Calculated properties

formula & symmetry & case & method & result & observed \\
\hline
Na₂CoPbO₄ & C2/m, #12 & - & PBE & mass density 6.223 g/cc; mean NN distance 2.230 angstrom; a-axis lattice constant 11.09 angstrom; lattice constant b 3.253 angstrom; unit cell dimension c 5.650 angstrom; angle between the a and c axes of the conventional cell 99.88 degrees & - \\
gamma-Si₃N₄ & - & ε_biax = +0.5% in the (001) plane & PBE & mass density 3.920 g/cc; mean NN distance 1.818 angstrom; minimum first-shell distance around Si 1.791 angstrom; maximum first-shell Si–neighbour separation r_max 1.898 angstrom; out-of-plane strain ε_⊥ for the (001) orientation -0.355 % & unstrained Si3N4 (γ, Fd-3m): density 3.93 g/cm³ (powder, X-ray density, X-ray diffraction) \\
EuTe & Fm3̄m, #225 & - & PBEsol & mass density 7.178 g/cc; mean NN distance 3.186 angstrom; a-axis lattice constant 6.372 angstrom; Te-site bond length averaged over the 6 nearest neighbours 3.186 angstrom & density 6.48 g/cm³, a = 6.57 Å (rock-salt) \\
Ba₃ZrSn₂O₉ & P4/mmm, #123 & - & PBEsol & mass density 6.831 g/cc; mean NN distance 2.241 angstrom; a-axis lattice constant 4.163 angstrom; unit cell dimension c 12.41 angstrom; Sn-site bond length averaged over the 6 nearest neighbours 2.073 angstrom & - \\
FeSi & P6/mmm, #191 & - & PBE & mass density 5.356 g/cc; mean NN distance 2.387 angstrom; a-axis lattice constant 4.834 angstrom; unit cell dimension c 3.857 angstrom; Si-site bond length averaged over the 6 nearest neighbours 2.393 angstrom & FeSi (cubic, P213): density 6.09 g/cm³ \\
L12 Ni₃Pt & - & - & PBE & mass density 12.62 g/cc; mean NN distance 2.584 angstrom; a-axis lattice constant 3.655 angstrom; Pt-site bond length averaged over the 12 nearest neighbours 2.584 angstrom & a = 3.646 Å (295 K) \\
Si₂SbAsTe₅ & P3m1, #156 & P3m1-type order, 10% pairs of dissimilar atoms & rev-vdW-DF2 & mass density 5.982 g/cc; mean NN distance 2.894 angstrom; a-axis lattice constant 4.135 angstrom; unit cell dimension c 33.41 angstrom & - \\
Sr₆GaP₅ & P6₃/mcm, #193 & - & PBEsol & mass density 3.357 g/cc; mean NN distance 2.749 angstrom; a-axis lattice constant 7.592 angstrom; unit cell dimension c 14.87 angstrom; average distance from the P site to the atoms in its nearest-neighbour shell 2.845 angstrom & - \\